1. yttrium niobate (YNbO₄) (P2/c, #13), (010)-oriented surface, film thickness 10.8 Å: r2SCAN meta-GGA electron affinity 3.8 eV
2. BiSb₃Se₂Te₄, point defect v_Se⁰ (next to 1 Bi and 5 Sb) in a sheet, 20-atom host supercell: HSE06@PBE electron affinity 4.0 eV
3. 3R-gallium selenide, nanosheet, number of layers: 4: HSE06@PBE (remark: doubtful) electron affinity 3.8 eV [experimental value: GaSe (phase not stated): electron affinity = 3.35 eV]
4. MgGeAs2 (I-42d), (110) surface, 10.6 Å film: r2SCAN meta-GGA electron affinity 4.3 eV
5. BiSbSnTe₄, nanosheet: HSEsol (remark: doubtful) electron affinity 4.4 eV
6. (0001)-oriented hexagonal lanthanum oxide surface, film thickness 6.0 Å: DFT (PBEsol) electron affinity 1.7 eV [experimental value: La2O3 (P-3m1): electron affinity = 1.9 eV]
7. (110)-oriented ordered CdS₀.₅Se₀.₅ surface (P4/mmm, #123), film thickness 5.5 Å: DFT-LDA electron affinity 4.9 eV
8. copper gallium aluminum oxide (Cu₂GaAlO₄) (Pnnm, #58), (001)-oriented surface, film thickness 4.4 Å: DFT (PBEsol) electron affinity 3.8 eV
9. wurtzite GaN (P63mc), (10-10) surface, 8.3 Å film: PBE0@PBE electron affinity 3.3 eV [experimental value: electron affinity = 4.06 eV ((10-10) face, scanning tunnelling spectroscopy in vacuum)]
10. antimony triiodide (SbI₃), nanosheet: DFT-LDA electron affinity 3.9 eV
11. hafnium tin oxide (HfSnO₄) (Cmmm, #65), (010)-oriented surface, film thickness 13.7 Å: HSE06@PBE electron affinity 5.1 eV
12. (010)-oriented Al₆As₂PSb₃ surface (Cm, #8), film thickness 18.7 Å: DFT (PBE) electron affinity 4.4 eV